First-principles data

Compound & Symmetry & Case & Theory & Remark & Result & lab value \\
\hline
(0 1 0)-oriented Zr₃ZnO surface & #63 & - & r²SCAN & - & electron work function 3.5 eV & - \\
Heusler Co2TiSn & Fm-3m & - & r²SCAN & - & calculated density 8.50 g/cm^3; formation energy with respect to competing phases -68 meV per atom; atomisation energy per atom 4.72 eV atom⁻¹; electronic DOS g(EF) 0.21 per eV per atom & density 8.49 g/cm³ (AlCu2Mn type, X-ray density) \\
ZnIn4P4S & R3m & - & HSE & - & theoretical smallest direct gap 1.38 eV & - \\
(022̄1)-oriented La₃Au₄ surface & #148 & - & r²SCAN & - & surface formation energy 1.0 J/m^2 & - \\
Tm4ZrN5 & I4/m & - & r²SCAN & 4f moments left out & magnetic moment 0.0 μB per atom & - \\
Sr₂₃PtNb₄O₃₂ & #8 & - & r²SCAN & - & bulk elastic modulus 88 GPa & - \\
Lu7Y8CoO16(O2)8 & Cm & (011) surface & r²SCAN & - & surface formation energy 1.1 J/m^2 & - \\
PtSiSb & #61 & - & r²SCAN & - & volume per atom 20 Å³/atom & volume 18.99 Å³/atom (diffraction) \\
Ge₄Te₃Se & #160 & - & r2SCAN+rVV10 & - & calculated density 5.90 g/cm^3; formation energy with respect to competing phases 47 meV per atom; atomisation energy per atom 3.36 eV atom⁻¹ & - \\
Mn₇ZnN₂ & #123 & - & r2SCAN+rVV10 & - & formation enthalpy -0.4 eV atom⁻¹ & - \\
GeAs₂Se₄ & #166 & - & r2SCAN+rVV10 & - & calculated density 5.63 g/cm^3; formation energy with respect to competing phases 73 meV per atom; atomisation energy per atom 3.12 eV atom⁻¹ & - \\
(0 0 1)-oriented ThMgPb surface & #139 & - & r²SCAN & on (001), next to Th & kinetic barrier to dissociation of surface-bound NH₃ with the r2SCAN meta-GGA 1.03 eV; kinetic barrier to dissociative adsorption of NH₃ gas with the r2SCAN meta-GGA 0.09 eV; ETS for NH₃ dissociation in r2SCAN 0.089 eV & - \\
SrCu4Si2 & Cmmm & - & r²SCAN & - & magnetic moment 0.0 μB per atom & - \\
Mg₁₇GaAl₁₁ & #8 & Li at an interstitial site (Liᵢ) & r²SCAN & - & interstitial lithium binding energy -0.95 eV; single-Li insertion potential -0.95 V; volume change on inserting one Li atom 20.2 Å3; Δμ_tot of the cell upon incorporation of a single Li atom 0.00 μB & - \\
(0001)-oriented HfTi₃ surface & #194 & - & the study of adsorption in BEEF-vdW (on RPBE's structures) & - & BEEF-vdW ensemble uncertainty in the H adsorption energy 0.06 eV & - \\
(1 3 1̄)-oriented LiSnTe₂ surface & #15 & - & r²SCAN & - & electron work function 5.0 eV & - \\